Computed values

[PBE+D3(BJ)] ordered W0.5Mo0.5S1.5Se0.5 in P3m1, no. 156, Sb_Mo, 1 out of 4: lattice constant a = 3.245 Å, lattice constant c = 12.19 Å, mean distance from the doped site to its 6 nearest neighbours = 2.600 Å, change in volume per atom = 3.442 %
[PBE] Cu2TlInSe4 in I-4, no. 82, Zn_Cu (site 2 of 2), 1 out of 8: lattice constant a = 5.959 Å, lattice constant c = 11.94 Å, mean distance from the doped site to its 4 nearest neighbours = 2.506 Å, change in volume per atom = 1.452 %
[PBE] ZnS, (10-10) film, about 10 Å thick: lattice constant a = 3.843 Å, lattice constant b = 6.302 Å, mean distance to the nearest neighbour = 2.296 Å, height between the outermost atoms = 8.119 Å
[PBE] spinel cadmium gallate: lattice constant a = 8.754 Å; vs experiment: a = 8.59 Å (powder, diffraction)
[PBE] HfN (hafnium nitride) in F-43m, no. 216, Ta_Hf, 1 out of 16: lattice constant a = 4.897 Å, mean distance from the doped site to its 4 nearest neighbours = 2.075 Å, change in volume per atom = -0.635 %
[PBEsol] ScAlO3 in R32: lattice constant a = 5.063 Å, lattice constant c = 13.56 Å
[PBEsol] rock salt tantalum carbide: lattice constant a = 4.443 Å, density = 14.61 g/cm³, mean distance to the nearest neighbour = 2.222 Å, mean distance from Ta to its 6 nearest neighbours = 2.222 Å; vs experiment: a = 4.453 Å (polycrystal, X-ray diffraction), density 14.5 g/cm³ (cubic, 293 K)
[PBEsol] GeBiSbTe4, Au_Ge in a sheet, 1 out of 4: lattice constant a = 4.210 Å, height between the outermost atoms = 11.00 Å, mean distance from the doped site to its 3 nearest neighbours = 2.671 Å, change in area per atom = -0.351 %
[r2SCAN] Rb4Pd3Ni3S8 in C2, no. 5: lattice constant a = 5.878 Å, lattice constant b = 27.28 Å, lattice constant c = 6.035 Å
[PBE] CdHgZnS3 in P3m1, no. 156: lattice constant a = 4.088 Å, lattice constant c = 10.09 Å, density = 5.395 g/cm³, mean distance to the nearest neighbour = 2.465 Å, shortest distance between two atoms = 2.345 Å
[LDA] ordered Sn0.5Si0.5O2 in P-421m, no. 113: lattice constant a = 4.436 Å, lattice constant c = 5.913 Å
[PBEsol] L21 TiCo2Sn: lattice constant a = 6.004 Å; vs experiment: a = 6.07 Å (L2_1)
[PBE] SrMg2As2 in P-3m1, no. 164, In_Mg, with 8.33% indium and -3% equibiaxial strain parallel to (0001) in the ordered crystal's frame: lattice constant a = 4.311 Å, lattice constant c = 7.593 Å, mean distance from the doped site to its 4 nearest neighbours = 2.734 Å, change in volume per atom = 0.288 %
[r2SCAN] BiF3 (bismuth trifluoride) in Pm-3m, no. 221: lattice constant a = 4.529 Å, density = 4.753 g/cm³, mean distance to the nearest neighbour = 2.265 Å, mean distance from F to its 2 nearest neighbours = 2.265 Å; vs experiment: BiF3 (phase not stated): density 8.3 g/cm³
[PBE] Zr2MoRh3 in R-3m, no. 166, biaxial ε_∥ = -1.5% in (0001) ∥ {111}_cubic: lattice constant a = 5.265 Å, lattice constant c = 12.56 Å
[PBE] CoPtCu6 in P4/mmm: lattice constant a = 3.693 Å, lattice constant c = 7.257 Å
[PBE+D3(BJ)] Ti2SSe3 in P3m1, Te substituting for Se (site 2 of 3), 1 in 12: lattice constant a = 3.452 Å, lattice constant c = 11.73 Å, mean distance from the doped site to its 3 nearest neighbours = 2.744 Å, change in volume per atom = 1.580 %
[PBEsol] Be3Ti in R-3m, no. 166: lattice constant a = 4.444 Å, lattice constant c = 21.10 Å; vs experiment: a = 4.49, c = 21.32 Å (NbBe3 type)
[PBE] calcite-type magnesium carbonate, B_C, with 25% boron: lattice constant a = 4.688 Å, lattice constant c = 15.29 Å, mean distance from the doped site to its 3 nearest neighbours = 1.375 Å, change in volume per atom = 0.883 %
[PBEsol] TiGeO4 in P-421m: lattice constant a = 4.496 Å, lattice constant c = 5.883 Å, density = 5.152 g/cm³, mean distance to the nearest neighbour = 1.905 Å, shortest distance between two atoms = 1.892 Å
[PBEsol] TaMoCN in P-6m2, no. 187: lattice constant a = 3.614 Å, lattice constant c = 4.282 Å, density = 10.38 g/cm³, mean distance to the nearest neighbour = 2.087 Å, shortest distance between two atoms = 2.087 Å
[PBE] MgCd2STe2 in I-4m2, no. 119: lattice constant a = 4.498 Å, lattice constant c = 18.96 Å
[PBEsol] ordered SnSTe0.5Se0.5, sheet: lattice constant a = 3.757 Å, mean distance to the nearest neighbour = 2.656 Å, height between the outermost atoms = 3.350 Å, mean distance from Se to its 3 nearest neighbours = 2.684 Å, mean distance from Te to its 3 nearest neighbours = 2.903 Å
[LDA] Sc2ZrAs2Se2 in Pmmm, no. 47: lattice constant a = 5.291 Å, lattice constant b = 5.311 Å, lattice constant c = 5.319 Å